Simulation summary

Compound	Symmetry	System	Functional	Result	experimental value
Ga4Sb3As	P-43m	-	r2SCAN+rVV10	volume 26.9 Å³/atom	-
CaFe4Al8	I4/mmm	-	DFT-r2SCAN	elastic shear modulus 81 GPa; Young's modulus 192 GPa	-
Ti3B2	P4/mbm	(3 0 1) surface	DFT-PBEsol	surface energy per unit area 2.81 J/m^2	-
WSi	P4/nmm	-	RPA on RPBE's orbitals, for r2SCAN's lowest face	surface formation energy calculated within the random-phase approximation (RPA) 2.73 J/m^2	-
Nb2Pd3Se8	Pbam	(1 0 0) surface	r2SCAN+rVV10	surface energy per unit area 0.39 J/m^2	-
ordered Ag2Te0.5S2.5	I4/m	-	r2SCAN+rVV10	bulk modulus B_0 80 GPa	-
Zn3SeS2	Cc	-	r2SCAN+rVV10	E_f -0.92 eV atom⁻¹	-
Au4ZnIn2Sn3	P3m1	-	DFT-r2SCAN	bulk modulus B_0 80 GPa	-
Ba2HfTiO6	P4mm	-	DFT-r2SCAN	theoretical density 7.19 g/cm3; decomposition energy (negative if stable) 2 meV atom⁻¹; atomization energy per atom 6.75 eV atom⁻¹	-
Sc3Ru4Al	Pmmm	-	RPBE	E_ad of H using RPBE -0.87 eV; DFT-RPBE CO adsorption energy -2.35 eV; ΔE_H* − ΔE_CO* from RPBE 1.48 eV	-
MnFeAs	P-62m	-	DFT-r2SCAN	volume 14.1 Å³/atom	volume 13.38 Å³/atom (diffraction)
Y2GaSn	P2_1/m	-	r2SCAN+rVV10	bulk modulus B_0 74 GPa	-
Cr3Si-type Nb3Al	-	-	r2SCAN+rVV10	bulk modulus B_0 171 GPa	bulk modulus 177 GPa (powder)
Y2Si3	P-1	-	DFT-PBEsol	theoretical density 4.44 g/cm3; decomposition energy (negative if stable) 54 meV atom⁻¹; electronic density of states at the Fermi level N(E_F) 0.45 per eV per atom	-
Ca3MoO6	P2_1/c	-	r2SCAN, of the electrons alone, at long wavelengths	birefringence Δn 0.049; optical refractive index 2.097	-
Pt2Si	I4/mmm	face: (1 0 1), rich: Si	DFT-r2SCAN	(101) surface energy γ for the lowest-energy termination at the silicon-rich limit 1.25 J/m^2; WF of the (101) termination with the lowest surface energy at the Si-rich chemical potential limit 4.91 eV	-
Co4ZnSi3	R3	-	DFT-r2SCAN	mean energy for a set of vacant lattice sites 1.46 eV	-
Rh5Ge3	Pbam	-	DFT-r2SCAN	theoretical density 10.71 g/cm3; decomposition energy (negative if stable) 25 meV atom⁻¹; atomization energy per atom 5.31 eV atom⁻¹; electronic density of states at the Fermi level N(E_F) 0.61 per eV per atom	density 11 g/cm³ (orthorhombic, X-ray)
InAlO2	Pbca	(010) surface	DFT-r2SCAN	surface energy per unit area 0.69 J/m^2	-
SrZrN2	R-3m	-	DFT-r2SCAN	DOS effective mass of electrons m_de 0.79 m_0; density of states effective mass of holes m_dh 0.96 m_0; smallest splitting between the lowest and next conduction bands near the conduction band minimum 4.24 eV; effective electron mass m_n* in the direction of lowest mass 0.28 m_0; effective electron mass m_n* in the direction of largest mass 0.30 m_0; energy of the lowest opposite-spin conduction state above the conduction band minimum 0.00 eV	-
WNi6Zn	Cmmm	-	DFT-r2SCAN	E_f -0.06 eV atom⁻¹	-
orthorhombic Cs2MoO4	-	-	DFT-HSE06	calculated band-gap energy 6.30 eV	-
Sb2Te2S	R-3m	-	DFT-HSE06	calculated direct band gap 0.46 eV; calculated E_gap with SO coupling 0.15 eV	-
Cr15Ta16MoO88	R3m	-	r2SCAN+rVV10	magnetic moment per atom 0.00 Bohr magnetons per atom	-
Bi3AsTe6	Pm	-	DFT-r2SCAN	bulk modulus B_0 19 GPa	-
K2Ge2O5	C2/c	-	r2SCAN+rVV10	energy gain on self-trapping of an excess electron 0.29 eV; depth of the electron polaron state below the conduction band minimum 2.52 eV	-
chalcopyrite CuAlS2	I-42d	(1 1 0) surface	DFT-r2SCAN	r2SCAN energy change on adsorption of H2 without dissociation -0.08 eV	-
TlCu3S2	C2/m	-	r2SCAN+rVV10	bulk modulus B_0 58 GPa	-
MgGaAlO4	Imma	-	DFT-r2SCAN	theoretical density 4.55 g/cm3; decomposition energy (negative if stable) 18 meV atom⁻¹; atomization energy per atom 5.61 eV atom⁻¹	-
YAgTe2	P-42_1m	-	DFT-r2SCAN	bulk modulus B_0 45 GPa	-
Sc5ZrN4	C2/m	-	DFT-r2SCAN	Wulff shape elongation 1.01; equilibrium morphology flatness 1.09; Wulff area fraction of the main facet family 62 %; mean surface energy of the equilibrium morphology 1.32 J/m^2; formation energy of a 5 nm nanoparticle -1.534 eV atom⁻¹; Wulff shape sphericity Ψ 0.82	-
Cd4TeSe2S	I-42m	-	r2SCAN+rVV10	theoretical density 5.51 g/cm3; decomposition energy (negative if stable) 11 meV atom⁻¹; atomization energy per atom 2.70 eV atom⁻¹	-